Relaxed structures from a DFT study of interstitial Pd in BaTiO3 (R3m)

They can include metastable forms and reference structures, such as a clean host or a free molecule. Learned potentials proposed many of the starting structures, and made any amorphous part.

A periodic cell (Ba12O36PdTi12, charge +2), relaxed in r2SCAN with forces of up to 0.67 eV/Å left:
61
Lattice="-5.6797 6.5584 -4.6628 2.8399 8.198 4.6628 5.6797 6.5584 -4.6628" pbc="T T T"
O -2.849 9.741 -6.885
O 2.85 9.844 -6.925
O 1.398 12.25 -6.946
O -1.43 12.251 -6.942
O -0.009 14.645 -6.871
O 1.401 17.196 -6.915
Ti 0.002 13.041 -5.937
Ba 2.848 11.484 -4.657
O 2.845 6.516 -4.584
O -4.288 9.011 -4.564
O -1.409 8.999 -4.577
O 1.409 9.028 -4.605
O 4.27 9.038 -4.592
O -0.012 11.412 -4.593
O -1.483 13.841 -4.567
O 1.475 13.832 -4.572
O 2.79 16.327 -4.573
O 1.412 18.852 -4.565
O -2.85 6.498 -4.548
Ba -0.007 15.918 -4.349
Ti -0.005 9.806 -3.623
Ti 5.671 9.859 -3.63
Ti 2.834 14.747 -3.588
Ti 2.823 5.035 -3.484
Ba 5.679 13.541 -2.658
O -1.389 5.733 -2.298
O 1.423 5.738 -2.299
Ba -2.867 8.201 -2.321
O 0.011 8.168 -2.294
Ba 2.86 8.227 -2.324
O 4.264 10.645 -2.26
O -1.472 10.664 -2.255
O 1.457 10.668 -2.257
O -2.894 13.07 -2.25
Ba -0.01 13.064 -2.306
O 2.89 13.079 -2.258
O 4.271 15.657 -2.279
Ba 2.806 18 -2.347
O -1.417 15.523 -2.191
O 1.409 15.52 -2.201
Ti -0.034 6.579 -1.318
Ti -2.773 11.518 -1.225
Ti 2.749 11.52 -1.218
Ti -0.012 16.399 -1.185
Ti 5.674 16.488 -1.248
Pd 5.67 11.486 -1.082
Ba 2.824 4.91 0.006
O -1.459 7.413 -0.033
O 1.468 7.425 -0.019
Ba -0.008 9.88 -0.05
O -1.421 12.28 0.047
O 1.414 12.283 0.038
Ba 2.846 14.759 -0.032
O 0.006 4.897 0.056
O 2.886 9.786 0.083
O 4.255 12.302 0.098
Ti 2.831 8.2 1.067
Ti -0.024 13.142 1.114
Ba 2.867 11.461 2.314
O 1.407 9.105 2.389
Ba 2.821 8.207 4.642

A periodic cell (Ba12O36PdTi12, charge +4), relaxed in r2SCAN with forces of up to 0.73 eV/Å left:
61
Lattice="-5.6797 6.5584 -4.6628 2.8399 8.198 4.6628 5.6797 6.5584 -4.6628" pbc="T T T"
O -2.84 9.758 -6.894
O 2.848 9.849 -6.939
O -1.42 12.254 -6.943
O 1.403 12.259 -6.95
O -0.007 14.656 -6.887
Ti 0.023 13.039 -5.914
Ba 2.854 11.482 -4.651
O -2.844 6.496 -4.558
O 2.845 6.507 -4.576
O -4.273 9.001 -4.579
O -1.405 9.001 -4.585
O 1.412 9.031 -4.615
O 4.268 9.028 -4.605
O -0.008 11.419 -4.602
O -1.491 13.846 -4.562
O 1.478 13.834 -4.582
O 2.777 16.338 -4.595
Ba -0.01 15.91 -4.336
Ti 0.001 9.807 -3.624
Ti 5.676 9.814 -3.642
Ti 2.836 14.76 -3.57
Ti -2.85 4.962 -3.526
Ti 2.823 5.062 -3.411
Ba 5.678 13.556 -2.654
O -1.392 5.736 -2.302
O 1.422 5.73 -2.299
Ba -2.861 8.206 -2.321
O 0.011 8.165 -2.299
Ba 2.858 8.23 -2.317
O 4.31 10.646 -2.256
O 7.049 10.64 -2.255
O -1.464 10.664 -2.258
O 1.46 10.666 -2.264
Ba -0.001 13.067 -2.302
O 2.915 13.064 -2.26
O 4.263 15.657 -2.294
Ba 2.814 17.999 -2.341
O -1.412 15.531 -2.186
O 1.424 15.517 -2.215
Ti -0.048 6.603 -1.299
Ti 5.676 16.5 -1.254
Ti -2.719 11.508 -1.195
Ti 2.71 11.517 -1.196
Ti -0.012 16.391 -1.175
Pd 5.68 11.472 -1.098
Ba 2.827 4.916 0.025
O -1.453 7.414 -0.042
O 1.465 7.431 -0.02
Ba 0 9.883 -0.035
O -1.428 12.281 0.04
O 1.43 12.286 0.03
Ba 2.853 14.764 -0.034
Ba 8.496 14.756 -0.02
O 0.005 4.878 0.063
O 2.902 9.804 0.064
O 4.312 12.277 0.075
O 7.051 12.27 0.072
Ti 2.821 8.195 1.07
Ba 2.857 11.46 2.316
O 2.771 6.501 2.418
O 1.413 9.105 2.38

A periodic cell (Ba12O36PdTi12, charge +4, atomic moments summing to 1.8 μB), relaxed in r2SCAN with forces of up to 0.28 eV/Å left:
61
Lattice="-5.6797 6.5584 -4.6628 2.8399 8.198 4.6628 5.6797 6.5584 -4.6628" pbc="T T T"
O -2.84 9.768 -6.908
O 2.85 9.856 -6.92
O -1.418 12.268 -6.933
O 1.405 12.277 -6.94
O -0.004 14.691 -6.868
Ti 0.049 13.063 -5.897
O 2.846 6.468 -4.565
O -4.268 9.013 -4.568
O -1.403 9.016 -4.579
O 1.417 9.035 -4.6
O 4.267 9.027 -4.585
O -0.003 11.432 -4.599
Ba -2.847 11.484 -4.622
Ba 2.857 11.494 -4.643
O 1.478 13.836 -4.575
O 2.784 16.352 -4.582
O 1.372 18.811 -4.6
O -2.837 6.509 -4.541
O -1.494 13.852 -4.549
Ba -0.008 15.892 -4.303
Ti 0.005 9.82 -3.626
Ti 5.68 9.795 -3.643
Ti 2.845 14.776 -3.562
Ti -2.837 4.988 -3.51
Ti 2.832 5.072 -3.356
Ba 5.685 13.585 -2.654
O -1.392 5.741 -2.282
O 1.421 5.732 -2.276
Ba -2.851 8.216 -2.313
O 0.013 8.168 -2.285
Ba 2.857 8.239 -2.308
O -1.453 10.67 -2.253
O 1.456 10.674 -2.257
Ba -0.002 13.085 -2.299
O 4.259 15.668 -2.287
Ba 2.823 18.014 -2.325
O 4.312 10.681 -2.213
O 7.05 10.661 -2.204
O -2.91 13.065 -2.229
O 2.91 13.075 -2.247
O -1.412 15.539 -2.168
O 1.43 15.524 -2.195
Ti -0.047 6.62 -1.284
Ti 5.677 16.508 -1.253
Ti -2.679 11.525 -1.181
Ti 2.678 11.533 -1.184
Ti -0.001 16.404 -1.176
Pd 5.68 11.482 -1.083
O -1.454 7.429 -0.028
O 1.466 7.443 -0.011
Ba 0.004 9.888 -0.026
O 1.429 12.301 0.05
Ba 2.858 14.781 -0.021
Ba 8.505 14.767 -0.012
O 0.008 4.878 0.117
O 2.901 9.819 0.074
O -1.422 12.292 0.057
O 4.311 12.271 0.057
Ti 2.828 8.207 1.077
Ba 2.857 11.469 2.331
O 1.414 9.122 2.393

A periodic cell (Ba12O36PdTi12), relaxed in r2SCAN with forces of up to 0.28 eV/Å left:
61
Lattice="-5.6797 6.5584 -4.6628 2.8399 8.198 4.6628 5.6797 6.5584 -4.6628" pbc="T T T"
O 2.898 9.796 -6.914
O 1.427 12.29 -6.881
O 0.081 14.91 -6.903
Pd -1.802 11.049 -6.504
Ti -2.781 8.225 -5.816
Ti 2.984 8.205 -5.819
Ti 0.083 13.042 -5.762
Ba -0.04 6.588 -4.673
O 2.767 6.574 -4.673
O -2.882 6.536 -4.579
Ba -5.631 6.553 -4.613
O -1.463 9.032 -4.593
O 1.37 9.042 -4.573
O 4.224 8.972 -4.606
O -0.028 11.497 -4.581
Ba 2.861 11.452 -4.634
O 1.406 13.976 -4.587
O 4.188 13.957 -4.638
Ba 0.011 16.368 -4.617
O 2.796 16.44 -4.616
Ti -2.739 4.988 -3.488
Ti 0.025 9.774 -3.486
Ti 2.885 14.642 -3.477
Ti 5.744 9.759 -3.382
O 1.342 5.778 -2.352
O 4.466 6.306 -2.385
Ba 5.656 13.118 -2.364
Ba 3.182 17.812 -2.362
Ba -0.018 3.292 -2.28
O -1.463 5.746 -2.332
Ba -2.825 8.209 -2.271
Ba 2.814 8.219 -2.263
O -0.049 8.257 -2.317
O 1.368 10.676 -2.276
O 4.166 10.685 -2.281
Ba -0.006 13.103 -2.28
O 2.785 13.128 -2.328
O 4.257 15.494 -2.322
O -1.508 10.707 -2.214
O 6.996 10.703 -2.241
O 1.369 15.598 -2.221
Ti 2.81 11.377 -1.177
Ti 0.08 6.514 -1.142
Ti -2.795 11.449 -1.026
O -0.056 4.988 -0.016
O 1.339 7.385 -0.011
Ba 0.019 9.81 0.025
O 2.802 9.885 0.04
O 4.154 12.322 -0.034
O 6.987 12.341 0.016
O 1.371 2.507 0.1
O 4.195 7.412 0.124
O -1.48 12.292 0.063
O 1.353 12.32 0.054
Ba 2.642 5.024 0.422
Ti 5.517 13.16 0.885
Ti 2.945 8.192 1.273
O 5.404 11.215 2.294
O 2.773 6.646 2.429
O 1.389 9.036 2.396
O 4.192 8.961 2.408

A periodic cell (Ba12O36PdTi12, charge +1, atomic moments summing to 1 μB), relaxed in r2SCAN with forces of up to 0.25 eV/Å left:
61
Lattice="-5.6797 6.5584 -4.6628 2.8399 8.198 4.6628 5.6797 6.5584 -4.6628" pbc="T T T"
Ba 0.028 13.108 -9.277
O 1.347 12.31 -6.938
Ti 2.976 8.205 -5.79
Pd -1.467 10.642 -5.83
Ti 0.095 13.098 -5.79
Ba 0.036 6.585 -4.657
O 1.348 13.958 -4.666
O 4.148 13.961 -4.662
O 2.813 16.426 -4.716
O -2.89 6.555 -4.638
O 2.791 6.561 -4.626
O -1.497 8.907 -4.578
O 4.197 8.992 -4.601
O 1.343 9.052 -4.623
Ba 2.839 11.453 -4.642
O 0.019 11.566 -4.58
Ba 0.023 16.403 -4.628
Ti -2.704 4.986 -3.526
Ti 2.91 14.65 -3.475
Ti 0.093 9.799 -3.427
Ti 5.7 9.763 -3.411
Ba 3.256 17.823 -2.601
O -1.487 5.777 -2.354
O 4.188 5.859 -2.373
O 2.776 13.139 -2.352
O 4.241 15.484 -2.353
O -2.763 3.267 -2.283
Ba 0.01 3.326 -2.27
O 1.329 5.791 -2.251
Ba -2.853 8.225 -2.312
Ba 2.823 8.195 -2.259
O 5.624 8.235 -2.287
O -0.061 8.254 -2.309
O 1.341 10.645 -2.304
O -1.525 10.716 -2.334
O 4.162 10.679 -2.266
O 6.964 10.674 -2.255
Ba 0.002 13.116 -2.31
Ba 5.647 13.139 -2.274
O 1.362 15.622 -2.28
Ti 0.077 16.388 -1.175
Ti 0.014 6.566 -1.14
Ti -2.753 11.443 -1.14
Ti 2.923 11.443 -1.096
O -1.432 12.297 -0.055
O -0.141 4.992 0.016
O 1.273 7.454 0.016
Ba 0.049 9.831 0.013
O 4.2 12.328 -0.008
O 1.382 12.353 0.034
O 1.327 2.527 0.093
O 4.153 7.427 0.091
O 2.802 9.905 0.053
O 7.04 12.338 0.099
Ba 2.422 5.176 0.35
Ti 5.743 13.153 1.135
Ti 2.935 8.238 1.26
O 5.518 11.424 2.288
O 2.763 6.659 2.419
O 4.207 9.027 2.381
O 1.387 9.056 2.416

A periodic cell (Ba12O36PdTi12, charge +3, atomic moments summing to 0.9 μB), relaxed in r2SCAN with forces of up to 0.45 eV/Å left:
61
Lattice="-5.6797 6.5584 -4.6628 2.8399 8.198 4.6628 5.6797 6.5584 -4.6628" pbc="T T T"
O -2.84 9.749 -6.894
O 2.849 9.846 -6.931
O -1.43 12.247 -6.946
O 1.395 12.256 -6.948
O -0.017 14.655 -6.877
O 1.388 17.195 -6.915
Ti 0.01 13.043 -5.925
Ba 2.846 11.486 -4.663
O -2.848 6.497 -4.551
O 2.849 6.508 -4.579
O -4.277 9.005 -4.577
O -1.405 8.997 -4.582
O 1.412 9.028 -4.611
O 4.27 9.037 -4.596
O -0.011 11.414 -4.599
O -1.493 13.837 -4.563
O 1.471 13.83 -4.577
O 2.779 16.337 -4.582
Ba -0.015 15.902 -4.333
Ti -0.001 9.806 -3.628
Ti 5.682 9.829 -3.644
Ti 2.83 14.759 -3.584
Ti 2.811 5.061 -3.435
Ba 5.677 13.556 -2.659
O -1.396 5.736 -2.3
O 1.418 5.733 -2.296
Ba -2.871 8.205 -2.323
O 0.009 8.163 -2.295
Ba 2.857 8.225 -2.322
O -1.463 10.659 -2.26
O 1.464 10.667 -2.26
Ba -0.012 13.065 -2.303
O 2.905 13.063 -2.259
O 4.266 15.659 -2.289
Ba 2.811 18.001 -2.338
O 4.306 10.659 -2.245
O -1.417 15.526 -2.187
O 1.42 15.514 -2.206
Ti -0.05 6.591 -1.308
Ti 5.673 16.494 -1.255
Ti -2.735 11.505 -1.221
Ti 2.713 11.529 -1.193
Ti -0.009 16.396 -1.185
Pd 5.677 11.481 -1.094
Ba 2.823 4.912 0.018
O -1.461 7.418 -0.037
O 1.464 7.429 -0.018
Ba -0.007 9.882 -0.046
O -1.431 12.279 0.047
O 1.418 12.286 0.038
Ba 2.853 14.759 -0.033
O 0 4.887 0.067
O 2.895 9.794 0.069
O 4.287 12.288 0.087
O 7.053 12.271 0.072
Ti 2.823 8.199 1.066
Ti -0.027 13.155 1.125
Ba 2.865 11.463 2.312
O 2.771 6.503 2.423
O 1.41 9.107 2.382
Ba 2.82 8.209 4.645

A periodic cell (Ba12O36PdTi12, charge +4, atomic moments summing to 1.8 μB), relaxed in r2SCAN with forces of up to 0.32 eV/Å left:
61
Lattice="-5.6797 6.5584 -4.6628 2.8399 8.198 4.6628 5.6797 6.5584 -4.6628" pbc="T T T"
O 1.44 12.343 -6.986
O 0.036 14.798 -6.981
O 2.711 9.828 -6.932
Ba -0.038 9.885 -6.906
Ti 2.662 8.234 -5.779
Ti 0.08 13.199 -5.68
O -1.482 9.021 -4.668
O -1.296 13.988 -4.661
O 1.456 13.988 -4.658
Ba -0.022 6.539 -4.586
O -2.858 6.591 -4.615
O 2.82 6.557 -4.62
Ba 5.656 6.617 -4.638
O 1.42 8.975 -4.622
O 4.289 9.061 -4.612
O 0.109 11.524 -4.636
Ba 2.845 11.491 -4.63
O 4.285 13.97 -4.627
O 2.843 16.468 -4.617
O 1.415 18.874 -4.62
Ba -2.419 11.72 -4.269
Ti 2.96 5.034 -3.55
Ti -3.03 4.976 -3.466
Ti 5.526 9.784 -3.364
Ti 2.834 14.724 -3.386
Ti 0.082 9.879 -3.346
O 1.438 10.631 -2.363
O 2.834 13.176 -2.366
O 2.783 3.286 -2.297
O 1.432 5.697 -2.284
O 4.201 5.72 -2.334
O 0.033 8.197 -2.292
Ba -2.837 8.252 -2.294
O -4.184 10.721 -2.264
O 4.287 10.682 -2.328
Ba 5.68 13.117 -2.29
O 1.413 15.588 -2.297
O 4.226 15.58 -2.27
O -1.37 5.763 -2.244
Ba 2.848 8.192 -2.23
O -1.31 10.641 -2.235
O -2.797 13.243 -2.243
Ba 0.027 13.151 -2.231
Pd 1.441 4.12 -1.139
Ti -0.127 6.682 -1.132
Ti 2.844 11.502 -1.059
Ti 0.103 16.308 -1.107
Ti -2.919 11.41 -1.038
O 2.818 9.869 -0.052
O 1.403 12.309 -0.075
O 1.427 2.541 0.003
O 0.08 4.94 0.02
O 1.466 7.372 0.049
Ba -0.059 9.851 0.034
O 4.206 12.296 -0.001
Ba 5.636 9.86 0.067
O -1.427 12.363 0.082
Ti 2.749 8.2 1.29
Ba 2.377 11.299 2.061
O 1.376 8.968 2.338
O 4.233 9.097 2.373

A periodic cell (Ba12O36PdTi12, charge +3, atomic moments summing to 0.9 μB), relaxed in r2SCAN with forces of up to 0.19 eV/Å left:
61
Lattice="-5.6797 6.5584 -4.6628 2.8399 8.198 4.6628 5.6797 6.5584 -4.6628" pbc="T T T"
O -2.716 9.842 -6.912
O 2.875 9.832 -6.936
O -1.38 12.332 -6.911
O 1.427 12.302 -6.942
O -0.016 14.741 -6.856
Ti -0.063 13.128 -5.882
Ti 2.724 8.08 -5.724
Ba 2.825 11.476 -4.652
O -2.825 6.548 -4.592
Ba -0.012 6.503 -4.609
O 2.85 6.581 -4.585
Ba 5.663 6.615 -4.64
O -1.39 9.001 -4.594
O 1.416 9.019 -4.61
O -0.007 11.431 -4.589
Ba -2.819 11.474 -4.628
O 1.377 13.925 -4.558
O 4.139 13.91 -4.575
O 2.714 16.385 -4.6
O -4.269 9.049 -4.45
O 4.281 9.072 -4.545
Ti -0.039 9.833 -3.621
Ti 2.723 14.686 -3.558
Ti -2.967 5.003 -3.535
Ti 5.636 9.831 -3.485
O -0.034 8.115 -2.308
Ba -2.898 8.177 -2.338
Ba 2.809 8.187 -2.29
O -1.547 10.705 -2.323
Ba -0.045 13.074 -2.299
Ba 5.612 13.132 -2.318
Ba 2.827 18.022 -2.33
O -1.38 5.695 -2.232
O 1.44 5.818 -2.205
O 1.405 10.64 -2.24
O 4.198 10.673 -2.205
O 7.05 10.716 -2.201
O 2.794 13.107 -2.25
O -1.361 15.627 -2.216
O 1.416 15.553 -2.239
O 4.3 15.617 -2.236
Ba 0.445 3.47 -1.948
Ti 2.785 11.491 -1.294
Ti -0.034 6.528 -1.239
Ti -2.965 11.448 -1.208
Ti 0.072 16.318 -1.222
Ba -0.438 9.626 -0.312
Ba 5.617 9.84 0.047
O 4.212 7.39 0.093
O 1.415 7.451 0.111
O 2.773 9.883 0.133
O -1.394 12.314 0.099
O 1.407 12.301 0.07
O 4.317 12.336 0.144
O 7.1 12.36 0.065
O -0.004 4.943 0.166
Ti 5.721 13.058 1.124
Ti 2.805 8.047 1.178
Pd 1.389 10.67 1.249
O 2.798 6.591 2.406
O 1.427 9.047 2.442

A periodic cell (Ba12O36PdTi12, charge +2), relaxed in r2SCAN with forces of up to 0.64 eV/Å left:
61
Lattice="-5.6797 6.5584 -4.6628 2.8399 8.198 4.6628 5.6797 6.5584 -4.6628" pbc="T T T"
O -2.862 9.804 -6.915
Ba -0.046 9.852 -6.939
O -1.333 12.237 -6.898
O 0.094 14.729 -6.902
O 2.802 9.833 -6.82
O 1.439 12.321 -6.844
Ti 0.086 13.065 -5.853
Ba -2.801 11.485 -4.665
Ba 0.001 6.558 -4.623
O -1.402 9.033 -4.57
O -4.257 9.068 -4.578
O 4.352 9.053 -4.607
Ba 2.863 11.447 -4.619
O 2.688 16.388 -4.556
O -2.86 6.592 -4.542
O 1.406 9.023 -4.506
O 0.014 11.453 -4.541
O 1.385 13.912 -4.53
O 4.163 13.99 -4.518
Ti 0.015 9.82 -3.576
Ti 5.76 9.825 -3.57
Ti -2.838 4.989 -3.539
Ti 2.767 14.695 -3.529
Ba 3.232 7.96 -2.595
Ba -2.808 8.211 -2.28
O 7.072 10.704 -2.272
Ba -0.009 13.081 -2.258
Ba 5.646 13.16 -2.325
O -1.4 5.775 -2.22
O 1.392 5.751 -2.248
O -0.022 8.21 -2.211
O -1.519 10.71 -2.19
O 1.391 10.671 -2.208
O 4.2 10.679 -2.235
O 2.798 13.095 -2.212
O -1.451 15.562 -2.246
O 1.347 15.578 -2.208
O 4.215 15.603 -2.163
Ti 0.019 6.437 -1.198
Ti -2.933 11.458 -1.234
Ti 2.913 11.509 -1.191
Ti 0.024 16.391 -1.203
Ti 5.674 16.381 -1.214
Pd 1.425 9.014 -1.055
Ba 5.649 9.799 0.011
Ba -2.814 14.743 0.007
O 0.013 4.935 0.072
O 1.4 7.362 0.098
O 4.2 7.398 0.105
O 2.834 9.85 0.117
O 1.338 12.338 0.137
O 4.237 12.277 0.082
O 7.035 12.287 0.07
O -1.467 12.429 0.14
O 5.676 14.659 0.054
Ba -0.447 10.084 0.323
Ti 5.676 13.029 1.09
Ti 2.926 8.14 1.231
Ba 2.8 11.449 2.344
O 2.789 6.577 2.405
O 1.343 9.046 2.412

A periodic cell (Ba12O36PdTi12), relaxed in r2SCAN with forces of up to 0.24 eV/Å left:
61
Lattice="-5.6797 6.5584 -4.6628 2.8399 8.198 4.6628 5.6797 6.5584 -4.6628" pbc="T T T"
Ba 0.042 9.821 -6.973
O 2.774 9.901 -6.95
O 0.041 14.703 -6.978
O -2.661 10.059 -6.903
O -1.358 12.333 -6.941
O 1.412 12.316 -6.919
Ti 0.005 13.075 -5.893
Ti -2.548 8.11 -5.535
Ba 0.24 16.305 -4.959
Ba -2.802 11.49 -4.658
Ba 0.093 6.514 -4.589
O 2.866 6.603 -4.613
Ba 5.652 6.557 -4.608
O -4.211 9.026 -4.594
O 4.299 9.048 -4.605
O 1.422 9.055 -4.557
O 0.037 11.476 -4.582
Ba 2.876 11.505 -4.628
O 1.49 13.951 -4.551
O -2.802 6.597 -4.522
O -1.341 9.059 -4.514
O 4.273 13.968 -4.531
O 2.886 16.362 -4.54
Ti 5.786 9.816 -3.607
Ti 0.144 9.879 -3.467
Ti 2.894 14.755 -3.512
O 1.4 5.791 -2.259
Ba 2.901 8.203 -2.329
O -4.199 10.593 -2.329
O 1.462 10.656 -2.256
Ba 0.095 13.084 -2.327
Ba 5.706 13.098 -2.332
Ba -0.305 3.53 -2.236
O -1.418 5.846 -2.216
Ba -2.777 8.186 -2.235
O 0.038 8.225 -2.234
O -1.386 10.67 -2.229
O 4.26 10.679 -2.247
O 2.875 13.081 -2.216
O 4.296 15.591 -2.216
O -1.678 14.888 -2.149
O 1.487 15.576 -2.138
Ti -2.777 11.5 -1.267
Ti 0.076 6.621 -1.194
Ti 2.949 11.464 -1.184
Ti 5.711 16.296 -1.164
O 1.405 7.373 0.041
O 4.256 7.388 -0.004
Ba 0.032 9.848 0.04
O 7.086 12.31 0.039
O -1.422 12.359 0.042
O 0.029 4.9 0.084
O 2.858 9.859 0.063
O 4.289 12.315 0.073
O 1.358 12.356 0.097
Ti 2.888 8.182 1.079
Ti 5.736 13.034 1.137
Ti -0.05 13.055 1.159
Pd 4.582 10.124 1.966
O 2.712 6.368 2.315
O 1.369 9.072 2.387

A periodic cell (Ba12O36PdTi12), relaxed in r2SCAN with forces of up to 0.35 eV/Å left:
61
Lattice="-5.6797 6.5584 -4.6628 2.8399 8.198 4.6628 5.6797 6.5584 -4.6628" pbc="T T T"
Ba 0.015 13.121 -9.293
O -1.364 12.253 -7.001
Ba 0.057 9.814 -6.925
O 2.849 9.857 -6.9
O 1.427 12.31 -6.902
O 1.277 16.669 -6.741
Ti 0.08 13.128 -5.901
Ti 2.911 8.258 -5.82
Ba -2.543 11.328 -4.954
O -2.843 6.542 -4.596
O 2.832 6.541 -4.559
Ba 0.002 6.566 -4.614
O -1.349 8.995 -4.562
O 4.226 9.007 -4.611
O 0.051 11.434 -4.551
Ba 2.855 11.479 -4.609
O 1.391 13.988 -4.628
O 4.176 13.986 -4.56
O 1.424 9.031 -4.533
O 2.854 16.436 -4.517
Ti -2.734 4.919 -3.474
Ti 0.056 9.781 -3.499
Ti 5.76 9.8 -3.491
Ti 2.793 14.716 -3.504
Ba 0.039 3.263 -2.298
O -1.412 5.728 -2.287
O 5.581 8.067 -2.308
Ba -2.757 8.151 -2.321
Ba 2.853 8.155 -2.298
O 4.208 10.697 -2.251
Ba 0.021 13.074 -2.308
O 2.743 13.175 -2.289
O -1.399 15.609 -2.259
O 1.369 15.583 -2.256
O 0.018 17.979 -2.316
O 1.404 5.748 -2.231
O 0.011 8.173 -2.233
O -1.441 10.662 -2.183
O 1.43 10.653 -2.217
O -2.679 13.308 -2.188
O 4.216 15.667 -2.222
Ba 5.327 13.351 -2.146
Ti 0.084 6.495 -1.162
Ti -0.013 16.309 -1.221
Ti 2.84 11.348 -1.144
Ti -2.67 11.395 -0.967
O -0.064 4.939 0.007
O 7.077 12.3 0.036
O 1.397 2.475 0.053
O 1.406 7.416 0.069
O 4.208 7.373 0.071
Ba 0.034 9.792 0.069
Ba 5.624 9.82 0.066
O 2.833 9.877 0.059
O -1.415 12.29 0.113
O 1.381 12.312 0.097
O 4.247 12.324 0.089
Ti 5.739 13.077 1.08
Ti 2.859 8.078 1.169
Pd 1.61 5.312 1.744
O 1.367 9.048 2.421

A periodic cell (Ba12O36PdTi12, charge +4, atomic moments summing to 1.8 μB), relaxed in r2SCAN with forces of up to 0.21 eV/Å left:
61
Lattice="-5.6797 6.5584 -4.6628 2.8399 8.198 4.6628 5.6797 6.5584 -4.6628" pbc="T T T"
O -2.86 9.805 -6.915
Ba -0.043 9.854 -6.941
O -1.336 12.233 -6.907
O 1.44 12.313 -6.855
O 0.099 14.728 -6.911
O 2.81 9.825 -6.801
Ti 0.096 13.059 -5.864
Ba -2.819 11.485 -4.668
O -2.846 6.581 -4.555
Ba 0.012 6.563 -4.617
O -1.413 9.033 -4.58
O 4.356 9.046 -4.608
O -4.255 9.059 -4.583
Ba 2.857 11.445 -4.612
Ba -0.022 16.362 -4.649
O 2.691 16.395 -4.572
O 1.393 9.03 -4.48
O 0.007 11.471 -4.545
O 1.394 13.916 -4.539
O 4.191 13.995 -4.543
Ti -2.847 4.996 -3.552
Ti 5.769 9.785 -3.565
Ti -0.042 9.855 -3.608
Ti 2.759 14.7 -3.542
Ba 3.252 7.953 -2.608
Ba -0.028 3.259 -2.307
Ba -2.82 8.197 -2.284
O 7.078 10.696 -2.275
Ba -0.006 13.09 -2.255
Ba 5.65 13.151 -2.314
O -1.447 15.567 -2.258
O -1.416 5.762 -2.235
O 1.379 5.784 -2.223
O 0.011 8.235 -2.197
O 1.389 10.628 -2.178
O -1.491 10.692 -2.202
O 4.167 10.676 -2.206
O 2.796 13.111 -2.227
O 1.356 15.58 -2.221
O 4.224 15.6 -2.149
Ti -0.042 6.377 -1.168
Ti -2.934 11.428 -1.231
Ti 2.945 11.595 -1.155
Ti 0.045 16.407 -1.208
Ti 5.675 16.38 -1.203
Pd 1.402 9.019 -1.074
Ba -2.803 14.731 0.013
O 0.007 4.935 0.078
O 1.382 7.429 0.055
O 4.172 7.416 0.097
O 2.758 9.82 0.079
O 1.353 12.311 0.114
O 4.235 12.278 0.091
O 7.04 12.283 0.064
O -1.458 12.424 0.133
O 5.688 14.651 0.057
Ba -0.472 10.105 0.368
Ti 5.719 13.042 1.104
Ti 2.961 8.12 1.314
O 2.789 6.566 2.39
O 1.36 9.039 2.396

A periodic cell (Ba12O36PdTi12, charge +4), relaxed in r2SCAN with forces of up to 0.13 eV/Å left:
61
Lattice="-5.6797 6.5584 -4.6628 2.8399 8.198 4.6628 5.6797 6.5584 -4.6628" pbc="T T T"
O -2.86 9.802 -6.92
Ba -0.045 9.852 -6.943
O -1.335 12.234 -6.908
O 1.445 12.317 -6.85
O 0.1 14.725 -6.922
O 2.812 9.83 -6.808
Ti 0.093 13.062 -5.856
Ba -2.818 11.491 -4.659
O -2.849 6.584 -4.554
Ba 0.012 6.568 -4.613
O -1.406 9.039 -4.583
O 4.358 9.048 -4.607
O -4.253 9.061 -4.589
Ba 2.859 11.431 -4.6
O 0.009 11.463 -4.555
O 2.684 16.395 -4.569
O 1.398 9.028 -4.499
O 1.396 13.915 -4.538
O 4.176 13.99 -4.538
Ti -0.022 9.848 -3.589
Ti 5.77 9.796 -3.567
Ti -2.842 5.001 -3.542
Ti 2.756 14.696 -3.529
Ba 3.253 7.954 -2.598
Ba -0.035 3.25 -2.305
Ba -2.814 8.209 -2.283
O 7.077 10.697 -2.274
Ba -0.013 13.075 -2.26
Ba 5.655 13.152 -2.326
O -1.449 15.564 -2.258
O -1.41 5.772 -2.226
O 1.382 5.771 -2.235
O 0.005 8.234 -2.204
O 1.387 10.641 -2.19
O -1.5 10.696 -2.203
O 4.179 10.68 -2.215
O 2.792 13.106 -2.221
O 1.351 15.577 -2.219
O 4.227 15.601 -2.153
Ti -0.015 6.405 -1.164
Ti -2.936 11.43 -1.231
Ti 2.934 11.564 -1.16
Ti 0.039 16.409 -1.204
Ti 5.674 16.388 -1.203
Pd 1.409 9.018 -1.069
Ba 5.65 9.793 0.008
Ba -2.804 14.729 0.011
O 5.685 14.651 0.05
O 0.009 4.936 0.067
O 1.378 7.419 0.071
O 4.183 7.406 0.097
O 2.768 9.825 0.09
O 1.352 12.324 0.119
O 4.233 12.278 0.084
O 7.034 12.28 0.061
O -1.457 12.429 0.141
Ba -0.476 10.1 0.372
Ti 5.71 13.045 1.101
Ti 2.951 8.123 1.291
O 2.787 6.567 2.394
O 1.354 9.039 2.408
